## YAlN₂ (space group R3m)
GGA-PBE results
hole conductivity effective mass (directional harmonic mean): 2.426 m₀
Hill shear modulus: 22.83 GPa
aggregate Young's modulus Y (VRH): 64.68 GPa
elastic constant C11: 197.4 GPa
elastic constant C12: 80.49 GPa

## Al₂SeS (space group R3m)
LDA results
hole conductivity effective mass (directional harmonic mean): 0.473 m₀

## Zr2P2ClBr, sheet, +1% biaxial strain in its plane
GGA-PBEsol results
mean distance to the closest neighbouring atom: 2.640 Å
thickness t measured between outermost atomic centres: 7.337 Å
shortest Br–neighbor distance in the first coordination shell: 2.862 Å
longest Br–X distance (X = first-shell neighbor): 2.862 Å

## MgMn₃Ge₂O₈ (space group C2/m)
PBE+U results
atomic volume: 12.4 Å³/atom

## Hf₂TiO₆ (space group P-3m1), at p = 15 GPa
PBE0 results
theoretical energy gap: 4.37 eV

## SiSn (space group P-3m1)
GGA-PBE results
lattice constant a: 4.213 Å
unit-cell parameter c: 7.188 Å
mass per unit volume: 4.413 g/cc
mean distance to the closest neighbouring atom: 2.569 Å

## A15 Ta₃Sb
GGA-PBE results
average DOS within approximately ±0.2 eV of the Fermi level: 0.366 states/eV per atom

## NbTaGe2 (space group P4/mmm)
GGA-PBE results
elastic constant C13: 45.16 GPa
elastic constant C33: 350.3 GPa
elastic constant C44: 25.53 GPa
Poisson's ratio (Voigt–Reuss–Hill average): 0.328
longitudinal sound speed in the polycrystalline material: 4.842 km/s
transverse acoustic velocity v_T in polycrystalline form: 2.451 km/s

## GaIn₂N₃ (space group P3m1)
r2SCAN0 results
theoretical minimum vertical band gap: 1.854 eV

## CaNi₂ (space group Fd-3m), in the unit cell of CaPd₂
r²SCAN results
bulk modulus B_0: 30 GPa

## Hf₅S₆Se₂Te₂ (space group Cm), uniaxial strain ∥ [100]: -1%
PBE+D3(BJ) results
longest Hf–X distance (X = first-shell neighbor): 2.895 Å
mean strain normal to the load axis: 0.421 %

## Li₂AuSn (space group F-43m), in the unit cell of Li₂AuGe
GGA-PBE results
remark: without LO-TO splitting
highest optical phonon frequency at Γ: 405 1/cm

## Fe₇Pd (space group Im-3m)
GGA-PBE results
remark: doubtful: it includes the strain energy of another functional's geometry
E_form: 0.13 eV/atom

## Li₂VTe₂ (space group P-4m2)
GGA-PBEsol results
net spin moment: 0.60 μ_B/atom

## WMoO₄ (space group P-6m2), (0001)-plane biaxial strain: -3%, cell clamped out of plane
LDA results
electron effective mass: 0.64 m₀

## CsCl-type TiRu
r²SCAN results
atomic volume: 14.5 Å³/atom
observed: volume 14.47 Å³/atom (diffraction)

## Pb₂HfTiO₆ (space group P4/mmm), at p = 6 GPa
optB86b-vdW results
theoretical minimum vertical band gap: 1.640 eV

## half-Heusler TaFeSb
MACE-MPA-0 (machine-learned potential) results
remark: without LO-TO splitting
highest optical phonon frequency at Γ: 189 1/cm

## 2H-SiC (space group P63mc), -0.75% biaxial strain in the (0001) plane
r²SCAN results
remark: without LO-TO splitting
highest optical phonon frequency at Γ: 854 1/cm
observed: unstrained SiC (3C (zinc blende), F-43m): highest zone-centre phonon 797.5 cm⁻¹ (292 K, FTIR reflectance)

## CdZnPbGeO6 (space group R3), on the lattice of CdZnSnGeO6
GGA-PBEsol results
mean distance to the closest neighbouring atom: 1.965 Å
average Pb-site bond length (6 nearest neighbors): 2.166 Å

## bcc iron (space group Im-3m)
SCAN results
elastic constant C12: 170.7 GPa
elastic constant C44: 42.15 GPa
largest local spin magnetic moment μ_spin: 2.580 μB
Poisson's ratio (Voigt–Reuss–Hill average): 0.435
longitudinal sound speed in the polycrystalline material: 5.077 km/s
transverse acoustic velocity v_T in polycrystalline form: 1.720 km/s
observed: C12 136 GPa (single crystal, 300 K), C44 112 GPa (bcc, single crystal, 298 K), ordered moment 2.2 μB (for Fe, neutron scattering), Poisson's ratio 0.291 (treated as isotropic solid), longitudinal speed of sound 5950 m/s (293 K), transverse speed of sound 3240 m/s (298 K, Armco iron)

## AuCu₃O₈ (space group Amm2)
GGA-PBE results
mass per unit volume: 5.846 g/cc
mean distance to the closest neighbouring atom: 1.910 Å
lattice constant a: 9.750 Å
lattice parameter b: 2.896 Å
unit-cell parameter c: 10.37 Å
average Au-site bond length (6 nearest neighbors): 2.012 Å

## CrGa₄ (space group Im-3m)
GGA-PBEsol results
atomic volume: 17.5 Å³/atom

## Mg₂PbSnS₄ (space group Cmmm)
GGA-PBE results
remark: doubtful: it includes the strain energy of another functional's geometry
E_form: -0.81 eV/atom